formula; symmetry; method; cell volume per atom [A^3/atom]; measured
Er1 Pd1 Sb1; F-43m, cubic; optB86b-vdW; 23; -
Y2Mo4O15; P21/c; B3LYP; 17; volume = 15.79 Å³/atom (293 K, diffraction)